Simulation summary

ordered W₀.₅Mo₀.₅Se₂ in #187, under biaxial strain of +1.6% in the (0001) plane | PBE+D3(BJ) (remark: doubtful) | static dielectric constant κ: 14.2
thortveitite-type Y₂Si₂O₇ | r2SCAN | me*: 0.55 m_0
In₂GaSb₃ in #156 | MACE-MPA-0 (machine-learned potential) | lowest Γ-point phonon frequency excluding acoustic modes (imaginary reported as negative): 22.77 cm⁻¹
cubic double perovskite Cs₂AgInBr₆, at 4.5 GPa | PBE0 | theoretical band gap Eg: 1.81 eV; vs experimental value: Cs2AgInBr6 (Fm-3m) at ambient pressure: optical gap = 2.36 eV (powder, diffuse reflectance)
Ga₃AsP₂O₁₂ in #5, +1.6% biaxial strain in (100), no Poisson relaxation | r2SCAN | mean nearest-neighbor separation: 1.625 Å | min. O–1NN distance: 1.534 Å | maximum distance from O to its first-shell neighbors: 1.836 Å
CaF₂ in #26 | PW91 | theoretical band gap Eg: 6.34 eV; vs experimental value: CaF2 (Fm-3m): band gap = 12.5 eV
Pt3Ni3Ge2Si in Pm, -1.5% biaxial strain in the (001) plane | PET-OMat-S (machine-learned potential) | energy difference ΔE with respect to the unstrained lattice: 3.478 meV per atom | average in-plane stress (tensile positive): -2.672 GPa
triclinic CuWO₄ | r2SCAN | V/N: 11.1 Å³ per atom; vs experimental value: volume = 11.10 Å³/atom (diffraction)
VZrC₂ in #123, using the HfZrC₂ cell parameters | r2SCAN | magnetic moment per atom: 0.19 Bohr magnetons per atom
ordered In₀.₅Ga₀.₅P₀.₅Sb₀.₅ in #156, +1% biaxial strain in (0001), no Poisson relaxation | PET-OMat-S (machine-learned potential) | energy difference ΔE with respect to the unstrained lattice: 2.103 meV per atom | average in-plane stress (tensile positive): 1.181 GPa
TaSbO₅ in #107, at 7.5 GPa | r2SCAN | me*: 1.24 m_0
HfZr2TiS8 in I-42m | PBEsol | theoretical lowest direct bandgap: 0.648 eV
Pb₂ZnSeTe₂ in #107, using the Pb₂CdSeTe₂ cell parameters | r2SCAN (remark: doubtful) | near-Fermi-level density of states (DOS, window half-width ≈ 0.2 eV): 0.071 states/eV per atom
Pb5HgS6 in P-6m2 | PBE (remark: doubtful: it includes the strain energy of another functional's geometry) | E_form: -0.37 eV/atom
Sc₂YN₃ in #71 | LDA | lowest Γ-point phonon frequency excluding acoustic modes (imaginary reported as negative): 158.9 cm⁻¹
SrCo₆B₄ in #191 | PBE | largest single-site spin moment (m_max): 0.180 Bohr magnetons
Ag₂Bi in #166 | PET-OMAD-S (machine-learned potential) | C44: 23.06 GPa | Hill-averaged Poisson ratio: 0.383 | longitudinal wave velocity of the polycrystalline aggregate: 3.054 km/s | polycrystalline shear wave velocity: 1.331 km/s | θD from the mean sound velocity: 161.1 K
LuInO₃ in #167 | PBEsol (remark: doubtful: it includes the strain energy of another functional's geometry) | E_form: -2.47 eV/atom
HfSe₂ in #137 | SevenNet-l3i5 (machine-learned potential) (remark: without LO-TO splitting) | highest Γ-point phonon frequency: 216 cm⁻¹
ordered Sn₀.₅Ge₀.₅Si₂N₄ in #6, +3% [001] uniaxial strain | HSE06@PBE | theoretical lowest direct bandgap: 4.071 eV
TlInP₂ in #160, under biaxial strain of -1% in the (11-20) plane | MACE-MPA-0+D3(BJ) (machine-learned potential) | V/N: 26.2 Å³ per atom
KMgBiH₆ in #156 | PBEsol | shear modulus (VRH average): 6.30 GPa | Young's modulus (Voigt–Reuss–Hill average): 15.78 GPa | C11: 18.65 GPa | C12: 5.62 GPa | C13: 5.33 GPa
NbFeB in #69 | PBE | E_form: -0.17 eV/atom
Sr₂RuO₂S₂ in #44 | rSCAN | theoretical band gap Eg: 0.00 eV